DFT results

PET-OMat-S (machine-learned potential) predicts that RhPtAgAl₃ (space group P4mm, #99) has a volume of 15 Å³/atom.
LDA gives CaRh2P2 (space group I4/mmm) a volume of 15 Å³/atom.
PBE predicts that wurtzite cadmium sulphide ((0001) biaxial strain, ε = +1.5%) has a volume of 26 Å³/atom. Experimentally, unstrained CdS (P63mc) has a volume of 25.12 Å³/atom (diffraction).
PBEsol predicts that HfNbC (space group R3m, #160) has a volume of 15 Å³/atom.